[r2SCAN+rVV10] SnSb2Te4 (R-3m), Na substituting for Sn, 1 in 4: substitution energy = -1.16 eV
[PET-OMat-S (machine-learned potential)] intermetallic Pd2Cd5In (P3m1): Θ_D (elastic) = 192.3 K
[LDA] intermetallic Ti2Nb(001) (I4/mmm), slab thickness = 13.1 Å (remark: doubtful: it includes the strain energy of another functional's geometry): surface energy = 1.91 J/m²
[LC-ωPBE] VNCl4 (P-1), silicon substitutional on nitrogen, 1 out of 6 (remark: doubtful: differences from other cells or methods may come from unequal k-meshes, smearings or other settings): max. atomic spin moment m_s = 1.952 μB
[r2SCAN+SOC] beryllium copper bromide (BeCu2Br4) (I-42m): m_e* = 0.29 m0
[PBEsol] Cr2SbTe6(11-20) (P-31m), slab thickness = 7.0 Å (remark: not the ground state): net magnetization = 0.36 μB per atom
[HSEsol] CoC4N2H4Cl2, sheet: max. atomic spin moment m_s = 2.658 μB
[r2SCAN+D3(BJ)] NbSn2S6 (C2/m), sheet, 1 layer: ΔE_f = -0.68 eV atom⁻¹
[HSE06] cesium copper selenide (CsCu5Se3) (Pmma), (100) facet, slab thickness = 14.9 Å: calculated minimum direct band gap = 0.797 eV; vs expt.: bulk CsCu5Se3 (Pmma): band gap 1.4 eV (optical absorption)
[vdW-DF-C09] TiSc4O4Se4(100) (C2/m), slab thickness = 6.6 Å: work function Φ = 3.70 eV
[HSE06] LaRuSn (C2/m), neutral Ru interstitial, 36-atom cell, from the pure elements (remark: doubtful: it includes the strain energy of another functional's geometry): formation energy = 1.95 eV
[HSE06] terbium nickel silicide (TbNi2Si2) (I4/mmm): calculated energy band gap = 0.00 eV
[PBEsol] cerium osmium silicide (CeOsSi3) (I4mm): cell volume per atom = 17.2 Å³ per atom
[PBEsol] intermetallic Pt3Au (R-3m), neutral interstitial boron, Pt-rich environment, 36 atoms per supercell (remark: doubtful: it relaxed to a cell whose proportions differ from the given one's by over 8%): formation energy = -0.42 eV
[r2SCAN+D3(BJ)] SbAsS3 (Pnma), Hg substituting for Sb, 1 in 8 (remark: doubtful: the cells may differ in a second way, such as a distortion that only some of them made, so their differences needn't come from the stated change): substitution energy = 1.13 eV
[PBEsol] intermetallic Au13Cu2(110) (P-1), slab thickness = 7.9 Å: surface energy = 1.25 J/m²
[OFR2] intermetallic RuSn2 (I4/mcm), zinc substitutional on tin, 1 out of 16: density of states N(E) averaged over approximately E_F ± 0.4 eV = 0.650 states/eV per atom
[PBEsol] intermetallic Y2CoZn (Fm-3m), neutral cobalt-on-zinc antisite, 32-atom cell, chemical potentials of the pure elements (remark: doubtful: the cells may be in different spin or electronic states, so their differences needn't come from the stated change): formation energy = 0.49 eV
[HSE12s] chalcopyrite copper indium selenide, ruthenium substitutional on indium, 1 out of 8 (remark: doubtful: the run may have ended in a false, metastable or unconverged electronic or spin state): calculated ε(lowest unoccupied) − ε(highest occupied) = 0.000 eV
[PBEsol] Sr5Ag3 (Fmmm), Ba substituting for Sr (4-fold site), 1 in 20: substitution energy = 0.14 eV
[GFN1-xTB (tight binding)] NaTi5Se8 (C2/m), neutral Ti vacancy (site 3 of 3), 28-atom cell: density of states N(E) averaged over approximately E_F ± 0.4 eV = 2.129 states/eV per atom
[r²SCAN] intermetallic Zr4AlFe15Au4 (R3m): length of lattice vector a = 9.870 Å, c lattice constant = 12.16 Å
[r2SCAN+SOC] lanthanum platinum germanide (La2PtGe3) (Pmm2), calcium substitutional on lanthanum (next to 8 Ge and 4 Pt), 1 out of 8 (remark: doubtful: it includes the strain energy of another functional's geometry): substitution energy = 0.78 eV
[PBEsol] filled skutterudite Pt4BaGe12, silver substitutional on platinum, 1 out of 8: substitution energy = 1.68 eV
[PBEsol] D1a Ni4W: ΔE_f = -0.13 eV atom⁻¹
[HSE06] Zn6Sc4SiGe (Fmm2): density of states N(E) averaged over approximately E_F ± 0.4 eV = 0.441 states/eV per atom
[r²SCAN] Sr2Ag4SbAs3 (P-4m2), neutral Sr vacancy, 30-atom cell: mean outward relaxation of the nearest neighbours around the defect = -0.022 Å, maximum host-atom displacement = 0.085 Å
[MACE-MPA-0+D3(BJ) (machine-learned potential)] ordered Sn0.5Ge0.5O2(001) (Pmmm), slab thickness = 9.8 Å: surface energy = 1.34 J/m²
[rVV10] ZrSnS4 (P21/m), sheet, 2 layers: cleavage energy E_cl = 0.38 J/m²
[r²SCAN] intermetallic Ti3Co2Cu3 (P-62m): ΔE_f = -0.16 eV atom⁻¹
[HSE06+D3] Sb2SnTeSe4 (P1): calculated energy band gap = 1.87 eV
[HSE12s] FeIr2 (C2/m), (100) surface, 9.3 Å film (remark: not the ground state): calculated energy band gap = 0.00 eV